Simulation summary

Measurements on unstrained CuInTe2 (I-42d) find a volume of 29.33 Å³/atom (diffraction). Calculations on tetragonal CuInTe<sub>2</sub> (copper indium telluride) (space group I-42d) (-1% biaxial strain in the (110) plane) with HSE06 hybrid DFT yield a V/N of 30.2 Å^3/atom.
In experiments on AlAs (F-43m), the volume is 22.67 Å³/atom (diffraction). Calculations on tetragonal AlAs (aluminum arsenide) (space group P4<sub>2</sub>/mnm) with GGA-PBEsol yield a V/N of 24.0 Å^3/atom.